Calculated properties

PBEsol predicts that ordered Hg0.2Zn0.8Te0.6S0.4 (space group P1) has a D_calc of 6.007 g cm⁻³, a mean NN distance of 2.446 Å, a cell parameter a of 5.866 Å, a lattice parameter b of 7.132 Å, a c lattice constant of 7.195 Å and an average distance between S and its 4 nearest neighbours of 2.379 Å. PBEsol predicts that Ge4S3Se2Sr (space group Immm) has an E_f of -0.6 eV per atom. SevenNet-l3i5 (machine-learned potential) gives Fe2InMoN (space group P4/mmm) an E_f of 0.0 eV per atom. PET-OMAD-S (machine-learned potential) gives ordered SrLuCuSe1.5S1.5 (space group Cm) a volume per atom of 22 Å³ per atom. v2-sregTM predicts that Heusler Fe2MnSi (shear strain of +1.2% between the [110] and [001] directions) has a magnetization M of 0.8 μB/atom. In experiments on unstrained Fe2MnSi (Fm-3m), the saturation moment per atom is 0.4625 μB (2 K, spontaneous magnetization). r2SCAN predicts that ordered Mg0.25Hg0.75S0.5Te0.5 (space group R3m) (+1% (0001) biaxial strain) has an out-of-plane strain normal to (0001) of -0.831 %. r2SCAN gives Ba4BrI4P (space group C2/m) (-1.6% (100) biaxial strain) a volume per atom of 45 Å³ per atom. HSE06 predicts that K4NiP2S8 (space group P-1) has a cell parameter a of 6.521 Å, a lattice parameter b of 6.947 Å, a c lattice constant of 9.156 Å, a D_calc of 2.176 g cm⁻³ and a mean NN distance of 2.354 Å. HSE06 gives BaGePRu2 (space group I4mm) a softest optical mode frequency at q = 0 (negative if unstable) of 92.77 cm-1. PBEsol gives Pd2In2Sn (space group P-3m1) (remark: without LO-TO splitting) a highest optical phonon frequency at Γ of 182 cm-1. HSE06 predicts that Al2Pd (space group Fm-3m) (+3.6% biaxial strain in (001), no Poisson relaxation) has a softest optical mode frequency at q = 0 (negative if unstable) of 200.9 cm-1. r2SCAN gives ordered AlP0.25As0.5Sb0.25 (space group Pmm2) (remark: without LO-TO splitting) a highest optical phonon frequency at Γ of 418 cm-1. r2SCAN predicts that OPb (space group P2_13) has a softest optical mode frequency at q = 0 (negative if unstable) of 66.25 cm-1, an average lattice thermal conductivity at room temperature of 5.523 W m⁻¹ K⁻¹ and an orientation-averaged phonon thermal conductivity at room temperature for isotopically pure material of 5.534 W m⁻¹ K⁻¹. As measured, OPb (phase not stated) has a thermal conductivity of 2.8 W/(m K) (298 K). PET-OMat-S (machine-learned potential) gives HfIn2Zn (space group I-4m2) a volume per atom of 21 Å³ per atom. r2SCAN gives Co6LuScTi4 (space group I4/mmm) (7.5 GPa) a magnetization M of 0.3 μB/atom. r²SCAN+D3(BJ) predicts that Bi2ClH2I3 (space group P3m1) has an E_f of -0.4 eV per atom.